Within HISS, a (11-20) slab of ZnYAsO (space group R-3m, #166) (5.9 Å slab) is found to have a calculated band gap of 1.99 eV. When bulk ZnYAsO (P4/nmm) is measured, the band gap is 1.9 eV (optical). Within TASK, a (110) slab of Zr6N5 (zirconium nitride) (space group C2/m, #12) (4.6 Å slab) is found to have a calculated band gap of 0.00 eV. In replacing Pd (site 2 of 4) in Y-V-Pd compound YV2Pd9 (space group P4/mmm, #123) (1 out of 18) was studied in PET-OMat-S (machine-learned potential), where its substitution energy equals -0.13 eV. 2H-WS2 (space group P63/mmc) was studied in B3LYP, where its calculated widest gap in the density of states around EF equals 1.988 eV and its calculated HOMO-LUMO energy gap ΔEHL equals 1.988 eV. Experiment gives it a band gap of 1.4 eV (bulk, indirect). A neutral Sr vacancy (site 2 of 2) in Sr8AsP5 (space group I-4) (28-atom cell) was studied in HSE06 hybrid DFT, where its DOS near EF (about ±0.4 eV) equals 0.732 states/eV per atom. SnTi4C2P (space group P-6m2, #187) was studied in HSE06 hybrid DFT (remark: doubtful: it includes the strain energy of another functional's geometry), where its formation energy equals -1.01 eV atom⁻¹. Within HSE06 hybrid DFT, a (11-20) slab of NbCrCN (space group R3m, #160) (7.6 Å slab) is found to have a net spin moment of 0.50 Bohr magnetons per atom. Within r2SCAN meta-GGA, a neutral Ba vacancy in BaCuSn (space group P63/mmc) (24-atom cell, from the pure elements) is found to have an E_form of 3.76 eV. Al replacing Zn (site 2 of 3) in ordered Mg0.375Cd0.125Zn0.5O (space group C2, #5) (doped with 25% aluminum) was studied in HLE17, where its calculated widest gap in the density of states around EF equals 2.724 eV and its calculated HOMO-LUMO energy gap ΔEHL equals 0.000 eV. Within GGA-PBEsol, ZrTa2NbN4 (zirconium tantalum niobium nitride) (space group P-6m2, #187) is found to have a formation energy of -1.43 eV atom⁻¹. Within GGA-PBEsol, the (100) surface of Sc2Au2Zn3 (space group C2/m) (4.4 Å film) is found to have a DOS near EF (about ±0.2 eV) of 0.794 states/eV per atom. α-NiK3O2 was studied in AM05, where its maximum site-projected spin moment equals 0.741 μ_B. A neutral Zn monovacancy (site 2 of 3) in HgZn2S3 (mercury zinc sulfide) (space group Pmm2, #25) (48-atom cell, chemical potentials of the pure elements) was studied in WC, where its E_form equals 3.62 eV. Within GGA-PBEsol, the Ta-Nb-Ga compound Ta2NbGa2 (space group P4/mbm, #127) is found to have a C33 of 295.3 GPa, a C44 of 146.2 GPa, a Hill-averaged Poisson ratio of 0.252, a longitudinal wave speed cL in a polycrystal of 5.360 km/s, a vt (polycrystal) of 3.086 km/s and an elastic Debye temperature θD of 402.6 K. A neutral H interstitial in CrMnFeGa (space group F-43m) (32-atom cell, from the pure elements) was studied in HSE06 hybrid DFT (remark: doubtful: it includes the strain energy of another functional's geometry), where its E_form equals 1.02 eV. Ti2CoGa (space group P4/mmm) was studied in HSE06 hybrid DFT, where its calculated band gap equals 0.00 eV.